YB12 (Fm-3m): calculated and measured properties

Density: calculated: GGA-PBE 3.45 g/cm³; GGA-PBEsol 3.502 g/cm³; r2SCAN+rVV10 3.46 g/cm³; r²SCAN 3.46 g/cm³ | expt.: 3.44 g/cm³ (cubic, theoretical (X-ray) density); 3.43 g/cm³ (UB12 type, X-ray density); 3.444 g/cm³ (UB12 type, powder, X-ray density); 3.442 g/cm³ (UB12 type)
Thermal expansion at 300 K: calculated: PBEsol, quasi-harmonic to first order 3.8 10⁻⁶/K; r2SCAN, quasi-harmonic to first order 3.9 10⁻⁶/K; r²SCAN 3.9 10⁻⁶/K; GGA-PBEsol 3.8 10⁻⁶/K | expt.: 6.6 10⁻⁶/K (UB12 type, 298 to 873 K)
Debye temperature: calculated: r²SCAN 1274 K; GGA-PBEsol 1257 K; PET-MAD-S 1.6 (machine-learned potential) 1261 K | expt.: 1040 K (cubic, approximate); 1064 K
Band gap: calculated: HSE 0.00 eV; rSCAN 0.00 eV; SCAN 0.00 eV; OFR2 0.00 eV; DFT-LDA 0.00 eV; revPBE 0.00 eV; r2SCAN-L 0.00 eV; RPBE 0.00 eV; r2SCAN+D3(BJ) 0.00 eV; PBEsol+SOC 0.00 eV; GGA-PBEsol 0.00 eV; r2SCAN+rVV10 0.00 eV; GGA-PBE 0.00 eV; r²SCAN 0.00 eV | expt.: 0 eV (a metal, no gap)
Superconducting temperature: calculated: anisotropic Eliashberg theory in r2SCAN 0 K; r²SCAN 0 K; isotropic Eliashberg theory in r2SCAN 0 K | expt.: 4.7 K
Lattice thermal conductivity at 300 K: calculated: r²SCAN 30 W/(m K) | expt.: 27.2 W/(m K) (thermal conductivity, 293 K)
Lattice constant a: calculated: GGA-PBEsol 7.457 Å; r²SCAN 7.49 Å; GGA-PBE 7.49 Å | expt.: 7.505 Å (powder X-ray diffraction); 7.5 Å; 7.468 Å (cubic)
Volume: calculated: PET-OMAD-S (machine-learned potential) 7.98 Å³/atom; r2SCAN-L 8.062 Å³/atom; OFR2 8.126 Å³/atom; r2SCAN+rVV10 8.06 Å³/atom; r2SCAN+D3(BJ) 7.999 Å³/atom; r²SCAN 8.08 Å³/atom; SevenNet-0 (machine-learned potential) 8.111 Å³/atom; GGA-PBE 8.082 Å³/atom; PBEsol+SOC 7.977 Å³/atom; optB86b-vdW 8.085 Å³/atom; GGA-PBEsol 7.975 Å³/atom; HSE 8.002 Å³/atom; RPBE 8.126 Å³/atom; PET-OMat-S (machine-learned potential) 8.08 Å³/atom | expt.: 8.11 Å³/atom (diffraction)